Calculated properties

Ca2Cu3ZnGa4 in P-4m2, Al substituting for Ga (site 3 of 3), 1 in 16 by DFT (PBEsol) -> near-Fermi-level density of states (DOS, window half-width ≈ 0.4 eV) 0.419 states/eV per atom
LiAuH2(11-20) slab in R-3m, No. 166, thickness t = 4.7 Å by DFT (PBEsol) -> electron affinity χ 3.49 eV
Ti6MoCu in I4/mmm, (100) surface, 10.7 Å film by DFT (PBEsol) -> vacuum work function 4.17 eV
VGe2 in I4/mmm, No. 139, neutral interstitial B atom, supercell of 27 atoms by HSEsol -> near-Fermi-level density of states (DOS, window half-width ≈ 0.4 eV) 0.323 states/eV per atom
InGaAl2Sb4 in Amm2, No. 38, Ge-on-Ga substitution (site 2 of 2), substituted fraction x = 1/4 by DFT-LDA (remark: doubtful: it includes the strain energy of another functional's geometry) -> substitution energy E_sub 1.02 eV
Hf2Zr4FeSn2 in Amm2 by HSE06 hybrid DFT -> calculated band-gap energy 0.00 eV
Ca2AsI(11-20) slab in R-3m, No. 166, thickness t = 10.8 Å by r2SCAN+rVV10 -> ionization potential 3.95 eV
Y6Ge3Se2Te in C2/m, No. 12, neutral Ge vacancy (site 1 of 2), 36-site supercell, all Δμ = 0 relative to the elemental phases by r2SCAN meta-GGA -> E_f 2.46 eV
Rb2PdI6 in Fm-3m, K substituting for Rb, 1 in 8 by HSE06 hybrid DFT -> calculated largest Eg near the Fermi energy 0.696 eV, calculated occupied-unoccupied gap 0.696 eV
ilmenite-type MgGeO3 in R-3, No. 148, Ru-on-Ge substitution, Ru doping level: 25% by HSE06 hybrid DFT -> calculated largest Eg near the Fermi energy 1.935 eV, calculated occupied-unoccupied gap 1.935 eV, cell spin magnetic moment 2 μB, maximum local spin moment 1.615 μB; vs experimental value: undoped MgGeO3 (Pbca): optical gap = 5.68 eV (polycrystal, 295 K, diffuse reflectance)
Sc2PtPd, (110) surface slab, ~9 Å thick, outermost Pd replaced by Ni by r2SCAN meta-GGA -> vacuum work function 3.57 eV
FeGa3 in P42/mnm, Mg substituting for Ga (3-fold site), 1 in 24 by PBEsol+DMFT -> largest long-lived d-shell local moment in the paramagnetic state 0.421 μB, maximum equal-time d-shell moment 1.698 μB